First-principles data

* ZrCl₃ (P6₃/mcm): r²SCAN0 Zr spin magnetic moment ms 0.31 μB
* C15b ZrNi₅: revPBE Zr spin magnetic moment ms 0.03 μB, Ni spin magnetic moment ms 0.34 μB
* C15 ZrFe2 (Fd-3m): LAK Zr spin magnetic moment ms 0.87 μB, Fe spin magnetic moment ms 2.90 μB; vs lab value: ordered moment = 0.32 μB (for Zr, opposite to the moments of iron, at 4.2 K, by polarised neutron diffraction, on a single crystal), ordered moment = 1.56 μB (MgCu2 type, for Fe)
* B2 ZrCo (Pm-3m): BLYP Zr spin magnetic moment ms 0.05 μB, Co spin magnetic moment ms 1.06 μB